trigonal silver antimonide (Ag3Sb) [No. 164]
functional: optB86b-vdW
cell volume per atom: 19.7 Å³/atom
experiment: Ag3Sb (Pmm2): volume = 18.93 Å³/atom (diffraction)

β-Sn
functional: PET-MAD-S 1.6 (machine-learned potential)
cell volume per atom: 27.6 Å³/atom
experiment: volume = 27.05 Å³/atom (diffraction)

rutile SnO2 [P42/mnm]
functional: PET-OMAD-S (machine-learned potential)
cell volume per atom: 12.2 Å³/atom
experiment: volume = 11.91 Å³/atom (diffraction)

SrHgO2 [R-3m], -0.75% biaxial strain in the (0001) plane
functional: r²SCAN
cell volume per atom: 20.2 Å³/atom
experiment: unstrained SrHgO2 (P3221): volume = 20.14 Å³/atom (diffraction)

tetragonal intermetallic Zr2Ni [No. 140], at p = 1.5 GPa
functional: GGA-PBEsol
cell volume per atom: 17.5 Å³/atom
experiment: Zr2Ni (I4/mcm) at ambient pressure: volume = 18.47 Å³/atom (diffraction)

beta-Li3N, +3% uniaxial deformation along [1-100]
functional: GGA-PBEsol
cell volume per atom: 8.6 Å³/atom
experiment: unstrained Li3N (P6/mmm): volume = 11.36 Å³/atom (diffraction)

BN [F-43m], -1% biaxial strain in the (111) plane
functional: GGA-PBEsol
cell volume per atom: 5.8 Å³/atom
experiment: unstrained BN (F-43m): volume = 5.91 Å³/atom (diffraction)

CsCl-type CsI [Pm-3m]
functional: GGA-PBEsol
cell volume per atom: 46.0 Å³/atom
experiment: volume = 47.62 Å³/atom (diffraction)

tetragonal lutetium nickel silicide (LuNi2Si2) [No. 139]
functional: GGA-PBEsol
cell volume per atom: 14.1 Å³/atom

rhombohedral lithium cobalt selenide (LiCoSe2) [No. 166]
functional: WC
cell volume per atom: 16.8 Å³/atom

alpha-MoB2 [P6/mmm]
functional: GGA-PBEsol
cell volume per atom: 8.6 Å³/atom
experiment: volume = 8.27 Å³/atom (diffraction)

orthorhombic VTa2CN2 [No. 38]
functional: GGA-PBEsol
cell volume per atom: 10.9 Å³/atom